Task: estimate the r2SCAN result for Mn6Sn2B (P-3m1, no. 164).
Answer: bulk elastic modulus 75 GPa

Q: What does PBE give for V3CrSiB4 (Pmmn, no. 59) (non-spin-polarized)?
A: The bulk elastic modulus is 261 GPa.

Q: What does r2SCAN give for Cs2EuF6 (I4/mmm)?
A: The bulk elastic modulus is 14 GPa.

Q: What does PBE give for EuRu4B4 (P42/n, no. 86)?
A: The bulk elastic modulus is 217 GPa.

Task: estimate the r2SCAN+rVV10 result for metatelluric acid (H2TeO4) (P21/c, no. 14).
Answer: bulk elastic modulus 69 GPa

Q: What does r2SCAN give for YBC (Cmcm)?
A: The bulk elastic modulus is 126 GPa.

Task: estimate the PBE result for BeGa2O4 (Fd-3m, no. 227).
Answer: bulk elastic modulus 186 GPa

Q: What does r2SCAN give for KBeP (P63/mmc, no. 194)?
A: The bulk elastic modulus is 49 GPa.

Task: estimate the PBE result for B6P (R-3m).
Answer: bulk elastic modulus 199 GPa
Experiment gives it a bulk modulus of 192 GPa (rhombohedral, alpha-boron related, powder, 300 K, synchrotron X-ray diffraction in diamond anvil cell).

Task: estimate the r2SCAN+rVV10 result for zincblende indium arsenide (F-43m, no. 216).
Answer: bulk elastic modulus 60 GPa
Measurements on it find a bulk modulus of 61 GPa.

Q: What does PBE give for CrFe (P4/mmm)?
A: The bulk elastic modulus is 233 GPa.

Q: What does r2SCAN give for NaHS (R3m)?
A: The bulk elastic modulus is 23 GPa.

Q: What does r2SCAN give for Ba2CeMoO6 (Fm-3m, no. 225)?
A: The bulk elastic modulus is 147 GPa.

Q: What does PBE give for NiB (I41/amd)?
A: The bulk elastic modulus is 259 GPa.

Q: What does r2SCAN give for ScMgNi2 (Fm-3m, no. 225)?
A: The bulk elastic modulus is 108 GPa.

Q: What does r2SCAN give for L11 PtCu (R-3m, no. 166)?
A: The bulk elastic modulus is 219 GPa.